We ran r²SCAN on Hg2SnGeAs3P (space group P1) and found that its mean distance from P to its 4 nearest neighbours is 2.501 Å.
When Mn substituting for Co in ZrRuCoGa (space group F-43m) (25% Mn) is calculated with HSE06, the density of states within about 0.4 eV of the Fermi level is 0.227 states/eV per atom, the spin polarisation near the Fermi level is 61.30 %, the net spin moment of the cell is 4.028 μB and the largest spin moment on one atom is 3.921 μB.
When a CoGeV(010) slab (space group No. 62) (5.5 Å thick film) is calculated with r2SCAN+rVV10 (remark: doubtful), the density of states within about 0.2 eV of the Fermi level is 0.626 states/eV per atom, the spin polarisation near the Fermi level is -5.47 % and the largest spin moment on one atom is 1.715 μB.
When ErTl (space group No. 221) is calculated with GGA-PBEsol, the lattice constant a is 3.765 Å. In the lab, ErTl (Pm-3m) shows a = 3.715 Å (diffraction).
When the S_Se defect in ScSe2Y (space group No. 166) (1/14 substitution) is calculated with AM05, the density of states within about 0.4 eV of the Fermi level is 0.532 states/eV per atom.
We ran HISS on the Br_Te defect (site 2 of 7) in HfPd3SeTe7 (space group No. 156) (1/21 substitution) and found that its density of states within about 0.4 eV of the Fermi level is 0.293 states/eV per atom.
When the neutral v_Ag defect (site 4 of 7) in Ag14AlMg (space group No. 38) (32-atom supercell, elemental reference states) is calculated with PET-OMAD-S (machine-learned potential), the formation energy is 0.89 eV.
When a Ga2MgY2(100) slab (space group No. 127) (3.7 Å thick film) is calculated with r²SCAN, the work function is 3.06 eV.
When the neutral v_Ti defect (next to 8 Al and 4 Ti) in Al10Nb3Ti3 (space group No. 65) (32-atom supercell) is calculated with rMS-RPBEl, the density of states within about 0.4 eV of the Fermi level is 0.558 states/eV per atom.
When C2HfN2Ta4 (space group No. 12) is calculated with r²SCAN, the formation energy is -0.97 eV/atom.
When Hf3S2Se10Zr3 (space group No. 8) is calculated with evGW0@r2SCAN, the theoretical band gap is 1.22 eV.
When the neutral v_Au defect (5-fold site) in Au3Ga4MgSr2 (space group No. 115) (30-atom supercell) is calculated with GGA-PBEsol, the density of states within about 0.4 eV of the Fermi level is 0.482 states/eV per atom.